At the PBE level, ordered Mg0.5Cd0.5Te in R3m, rhombohedral shows an a of 4.646 Å and a lattice parameter c of 22.68 Å. At the PBE level, Cl substituting for F (6-fold site) in CsAgF3 perovskite in I4/mcm (4.17% Cl) shows an a of 6.621 Å, a lattice parameter c of 8.870 Å, an average nearest-neighbor distance at the 2-coordinate dopant site of 2.382 Å and an atomic volume change ΔΩ/Ω0 of 3.513 %. In the lab, AuBr (I41/amd) shows a = 6.94, c = 9.252 Å (diffraction). At the PBE+D3(BJ) level, I-AuBr in I4_1/amd, tetragonal shows an a of 7.026 Å and a lattice parameter c of 9.071 Å. At the LDA level, Au3 S2 Ta1 Te2 in Cmm2, orthorhombic (biaxially strained by -0.8% in the ordered crystal's own (010) plane) shows an a of 8.106 Å, a b-axis lattice constant of 8.749 Å and a lattice parameter c of 5.881 Å. At the r²SCAN level, Cd3 Hg3 Se2 Te4 in P1, triclinic shows an a of 4.550 Å, a b-axis lattice constant of 7.871 Å and a lattice parameter c of 12.00 Å. According to PBEsol, a (010) film of Ag2InSn (about 10 Å thick (on the ordered crystal's own axes)) has an a of 5.733 Å, a b-axis lattice constant of 6.087 Å, a mean nearest-neighbor separation of 2.866 Å and a separation of the outermost nuclei along the surface normal of 7.839 Å. According to PBEsol, Zr_Hf (next to 6 N) in C1 Hf1 N1 Ti1 in R3m, rhombohedral (25% Zr substitution) has an a of 3.134 Å, a lattice parameter c of 30.42 Å, an average nearest-neighbor distance at the 6-coordinate dopant site of 2.246 Å and an atomic volume change ΔΩ/Ω0 of 0.439 %. According to LDA, Al1 I1 Li1 P1 in R3m, rhombohedral has an a of 4.184 Å and a lattice parameter c of 19.41 Å. At the LDA level, a (010) surface slab of In1 Sb1 (~9 Å thick) shows an a of 3.111 Å, a b-axis lattice constant of 5.814 Å, a mean nearest-neighbor separation of 2.954 Å and a separation of the outermost nuclei along the surface normal of 5.879 Å. According to rev-vdW-DF2, BN in Fmm2 has an a of 2.512 Å, a b-axis lattice constant of 6.558 Å and a lattice parameter c of 4.344 Å. At the r2SCAN+D3(BJ) level, N_O in orthorhombic HgO (site fraction 1/16) shows an a of 6.646 Å, a b-axis lattice constant of 5.518 Å, a lattice parameter c of 3.559 Å, an average nearest-neighbor distance at the 2-coordinate dopant site of 2.042 Å and an atomic volume change ΔΩ/Ω0 of 0.397 %. At the PBEsol level, Pb5Sb in R32 shows an a of 5.972 Å and a lattice parameter c of 17.10 Å. At the PBEsol level, P substituting for Cl (site 2 of 5) in Sc7Cl10 in C2/m (1 in 20) shows an a of 19.41 Å, a b-axis lattice constant of 3.503 Å, a lattice parameter c of 12.06 Å, an average nearest-neighbor distance at the 3-coordinate dopant site of 2.449 Å and an atomic volume change ΔΩ/Ω0 of 2.438 %. At the PBE level, P_Se (site 2 of 2) in ordered CdSe0.4Te0.6 in R3m, rhombohedral (16.7% P substitution) shows an a of 4.547 Å, a lattice parameter c of 55.71 Å, an average nearest-neighbor distance at the 4-coordinate dopant site of 2.553 Å and an atomic volume change ΔΩ/Ω0 of -1.036 %. Measurements on Br2 Nb1 S2 (P-1) find a = 6.52, b = 6.58, c = 7.25 Å (on the paper's own axes). According to r2SCAN+D3(BJ), Br2 Nb1 S2 in P-1, triclinic has an a of 6.557 Å, a b-axis lattice constant of 6.564 Å, a lattice parameter c of 7.244 Å, a crystallographic density Dx of 4.325 g/cm^3, a mean nearest-neighbor separation of 2.389 Å and a mean interlayer d-spacing of 6.498 Å. As measured, NaGeTaO5 (C2/c) has a = 6.843, b = 8.916, c = 7.417 Å (diffraction structure determination, on the paper's own axes). According to PBEsol, NaGeTaO5 in C2/c has an a of 6.870 Å, a b-axis lattice constant of 8.934 Å, a lattice parameter c of 7.436 Å, a crystallographic density Dx of 5.726 g/cm^3, a mean nearest-neighbor separation of 1.875 Å and an interaxial angle β in the conventional cell of 115.0 degrees. According to PBE, Ga_Zn in Cd2 S2 Se1 Zn1 in P3m1, trigonal (site fraction 1/4) has an a of 4.165 Å, a lattice parameter c of 10.25 Å, an average nearest-neighbor distance at the 4-coordinate dopant site of 2.543 Å and an atomic volume change ΔΩ/Ω0 of 1.671 %. At the PBE+D3(BJ) level, Bi_Te in ordered GaTe0.5Se0.5 in R3m, rhombohedral (ε_biaxial = -1%, strain plane (0001) in the ordered-cell basis, doping level 1/7) shows an a of 3.899 Å, a lattice parameter c of 24.40 Å, an average nearest-neighbor distance at the 3-coordinate dopant site of 2.691 Å and an atomic volume change ΔΩ/Ω0 of -0.380 %. At the PBE+D3(BJ) level, Nb1 Se2 Te2 W1 in P3m1, trigonal shows an a of 3.452 Å and a lattice parameter c of 13.21 Å. Experimentally, ZnO (F-43m) has a = 4.47 Å (zinc-blende). Experimentally, ZnO (zincite, P63mc) has a density of 5.67 g/cm³. At the PBE level, B3 ZnO shows an a of 4.618 Å, a crystallographic density Dx of 5.490 g/cm^3, a mean nearest-neighbor separation of 2.000 Å and a mean separation ⟨d⟩ between zinc and its 4 closest neighbors of 2.000 Å. According to r²SCAN, ordered Mg0.5Zn0.5O in P4/mmm, tetragonal has an a of 3.001 Å and a lattice parameter c of 4.234 Å. At the r²SCAN level, Ag_Hg in CsCl-type LiHg (site fraction 1/16) shows an a of 3.281 Å, an average nearest-neighbor distance at the 8-coordinate dopant site of 2.826 Å and an atomic volume change ΔΩ/Ω0 of -1.115 %. According to r²SCAN, As_N in Mo1 N1 in P6_3/mmc, hexagonal (site fraction 1/16) has an a of 2.892 Å, a lattice parameter c of 11.54 Å, an average nearest-neighbor distance at the 6-coordinate dopant site of 2.373 Å and an atomic volume change ΔΩ/Ω0 of 4.186 %. According to PBEsol, Cs2 F2 Ga1 H4 Li1 in C2/m, monoclinic has an a of 10.62 Å, a b-axis lattice constant of 6.020 Å and a lattice parameter c of 4.957 Å. According to PBEsol, Nb1 Si4 Ti2 Zr1 in Pm, monoclinic has an a of 5.070 Å, a b-axis lattice constant of 3.673 Å, a lattice parameter c of 6.602 Å and an interaxial angle β in the conventional cell of 90.70 degrees. According to PBEsol, Hf2NbN3 in Immm has an a of 3.160 Å, a b-axis lattice constant of 4.450 Å, a lattice parameter c of 9.501 Å, a crystallographic density Dx of 12.23 g/cm^3, a mean nearest-neighbor separation of 2.217 Å and a shortest nearest-neighbor distance of 2.209 Å. At the PBE level, Sb_Mo in In1 Mo3 Se3 in P6_3/m, hexagonal (site fraction 1/12) shows an a of 9.053 Å, a lattice parameter c of 4.566 Å, an average nearest-neighbor distance at the 10-coordinate dopant site of 2.894 Å and an atomic volume change ΔΩ/Ω0 of 2.201 %. In experiments on Hf0.5Ti0.5O2 (Pbcn), the density is 7.21 g/cm³. At the r²SCAN level, ordered Hf0.5Ti0.5O2 in C2/m, monoclinic shows an a of 12.63 Å, a b-axis lattice constant of 3.851 Å, a lattice parameter c of 6.762 Å, a crystallographic density Dx of 6.123 g/cm^3, a mean nearest-neighbor separation of 1.903 Å and an interaxial angle β in the conventional cell of 106.7 degrees. When WSi2 (I4/mmm) is measured, a = 3.212, c = 7.88 Å (tetragonal) and the density is 9.86 g/cm³. According to PBEsol, tetragonal WSi2 in I4/mmm has an a of 3.204 Å, a lattice parameter c of 7.820 Å, a crystallographic density Dx of 9.930 g/cm^3, a mean nearest-neighbor separation of 2.597 Å and a shortest nearest-neighbor distance of 2.590 Å. According to PBE, Mg_Al in ordered Sc0.6Al0.4N in R-3m, rhombohedral (16.7% Mg substitution) has an a of 3.100 Å, a lattice parameter c of 37.69 Å, an average nearest-neighbor distance at the 6-coordinate dopant site of 2.219 Å and an atomic volume change ΔΩ/Ω0 of 1.376 %. At the PBEsol level, S_O (site 1 of 3) in ordered Hf0.25Ti0.75O2 in C222, orthorhombic (site fraction 1/24) shows an a of 5.451 Å, a b-axis lattice constant of 9.808 Å, a lattice parameter c of 5.471 Å, an average nearest-neighbor distance at the 3-coordinate dopant site of 2.349 Å and an atomic volume change ΔΩ/Ω0 of 1.890 %. According to PBE, ordered In0.375Ga0.5Al0.125As in Pm, monoclinic has an a of 5.893 Å, a b-axis lattice constant of 4.177 Å and a lattice parameter c of 16.80 Å.